| crystal | space group | case | functional | remark | result | experiment |
|---|---|---|---|---|---|---|
| trigonal ordered Zr0.5Ti0.5S2 | P-3m1, #164 | neutral S_i, biaxially strained by +1% in the (0001) plane, cell of 24 atoms | PBE+D3(BJ) | - | maximum host-atom displacement 1.031 Å | - |
| SnGeS4 | P2/m | sheet, 2 layers | PBE0@PBE | - | theoretical band gap 2.3 eV | - |
| orthorhombic ordered Zr0.5Ti0.5Si | Pmc21, #26 | (010) surface, d_slab = 15.5 Å | DFT (PBE) | - | workfunction 3.7 eV | - |
| orthorhombic AsGaNiPd | Pmn21, #31 | - | r²SCAN+rVV10 | - | average DOS within approximately ±0.2 eV of the Fermi level 0.294 states/eV per atom | - |
| AgCu7O4 | P2/m | neutral Cu interstitial, 24-atom cell | DFT (PBEsol) | - | maximum host-atom displacement 1.134 Å | - |
| cubic potassium fluoride (KF) | Fm-3m, #225 | (001) surface, d_slab = 5.3 Å | PBE+D4 | - | EA 0.8 eV | - |
| wilkmanite (trinickel tetraselenide) | - | (001) surface, d_slab = 5.3 Å | DFT (PBE) | - | workfunction 5.1 eV | - |
| trigonal BiGeSb3Te7 | P3m1, #156 | - | rev-vdW-DF2 | - | theoretical occupied-unoccupied gap 0.170 eV | - |
| orthorhombic Mo2Se8TaW | Pmm2, #25 | neutral V_Mo (site 2 of 2), 24-atom cell, chemical potentials of the pure elements | rSCAN | doubtful: it includes the strain energy of another functional's geometry | formation energy 5.5 eV | - |
| cubic CoNi3Si8 | Pm-3m, #221 | - | PET-OMat-S (machine-learned potential) | - | bulk modulus B 146 GPa | - |
| monoclinic Nb2Se6Ta | C2/m, #12 | - | vdW-DF-cx | - | theoretical band gap 0.0 eV | - |
| monoclinic Cl4I2Li3Na3 | P2/m, #10 | (110) surface, d_slab = 3.5 Å | DFT (PBEsol) | - | EA 2.5 eV | - |
| orthorhombic Cd3SSe2 | Imm2, #44 | (100) surface, d_slab = 4.3 Å | r2SCAN meta-GGA | - | theoretical lowest direct bandgap 2.354 eV | - |
| beta-Sn | I41/amd | (100) surface, 5.9 Å film | DFT-LDA | - | average DOS within approximately ±0.2 eV of the Fermi level 0.588 states/eV per atom | - |
| monoclinic ordered Ga0.8Al0.2As0.6P0.2Sb0.2 | Cm, #8 | - | DFT (PBEsol) | - | mean nearest-neighbour (NN) distance of arsenic for a coordination number of 4 2.459 Å; mean nearest-neighbour (NN) distance of phosphorus for a coordination number of 4 2.389 Å | - |
| gallium(II) selenide (GaSe) | - | neutral V_Se in a sheet, 36-atom simulation cell | HSE06 hybrid DFT | doubtful | EA 4.4 eV | - |
| MoReS2Te2 | Imm2 | - | r2SCAN meta-GGA | doubtful: it includes the strain energy of another functional's geometry | formation enthalpy -0.6 eV per atom | - |
| CuAu-ordered GaP0.5As0.5 | - | ε_biaxial = +1%, strain plane (001) | PBE+D3 | - | theoretical largest eigenvalue gap in the neighborhood of the Fermi level 0.693 eV; theoretical occupied-unoccupied gap 0.693 eV | unstrained GaP0.5As0.5 (alloy, F-43m): band gap 2.0 eV (300 K) |
| zinc blende aluminium phosphide | F-43m, #216 | neutral Li_i, 54-atom simulation cell | r2SCAN meta-GGA | - | maximum host-atom displacement 0.065 Å | - |
| FeCo2Se4 | C2/m | - | PET-OMat-S (machine-learned potential) | - | atomic volume 17 Å³/atom | - |
| CaB6 | Pm-3m | (110) surface, 11.7 Å film | DFT-LDA | doubtful: it includes the strain energy of another functional's geometry | surface energy per unit area 3.2 J/m2 | - |
| costibite cobalt antimony sulfide | Pmn21, #31 | Bi_Sb, substitution level 1/8 | DFT (PBE) | - | average DOS within approximately ±0.4 eV of the Fermi level 0.270 states/eV per atom | - |
| tetragonal BCa3N3 | P4/mmm, #123 | (110) surface, d_slab = 10.1 Å | HSE06@PBE | - | EA 1.8 eV | - |
| orthorhombic Ge2NiPd | Pmn21, #31 | (100) surface, d_slab = 5.3 Å | PBE+rVV10L | - | average DOS within approximately ±0.4 eV of the Fermi level 0.495 states/eV per atom | - |
| Na2CoAlO4 | C2/m | - | PET-OMat-S+D3(BJ) (machine-learned potential) | - | atomic volume 9 Å³/atom | - |
| W3MoO12 | P4 | neutral W vacancy (site 3 of 3), 32-atom cell | DFT (PBEsol) | - | mean radial shift ⟨Δr⟩ of the defect's first neighbours (negative if inward) -0.417 Å; maximum host-atom displacement 1.756 Å | - |
| E-phase NiSiTi | - | (001) surface, d_slab = 14.1 Å | DFT-LDA | - | workfunction 3.8 eV | - |
| WMo2CrN4 | P-3m1 | (11-20) surface, 5.6 Å film | DFT (PBE) | doubtful: it includes the strain energy of another functional's geometry | surface energy per unit area 2.2 J/m2 | - |
| Ga5P2As3 | Imm2 | (100) surface, 3.9 Å film | r2SCAN meta-GGA | - | mean nearest-neighbour distance 2.326 Å; film thickness t from the outermost nuclear positions 2.739 Å; shortest nearest-neighbor distance 2.281 Å | - |
| trigonal Ga2InSb3 | P3m1, #156 | As_Sb (next to 3 Ga and 1 In), substitution level 1/12 | DFT (PBE) | - | unit-cell parameter a 4.474 Å; c 10.96 Å; doped-site bond distance d_avg, averaged over the 4 nearest neighbours 2.624 Å; ΔV/V (per-atom volumes) -1.713 % | - |
| tetragonal N2ScY | P4/mmm, #123 | neutral V_Y, 32-atom simulation cell | DFT (PBEsol) | doubtful: the moment doesn't fit the electron count, so bands are partly filled on this k-mesh | total spin magnetic moment of the cell 0.829 μ_B; highest spin magnetic moment among all atomic sites 0.085 μ_B | - |
| Al6As5Sb | P3m1 | neutral Al vacancy (site 4 of 6), 36-atom cell | revPBE+D3(BJ) | - | total spin magnetic moment of the cell 0.957 μ_B; highest spin magnetic moment among all atomic sites 0.153 μ_B | - |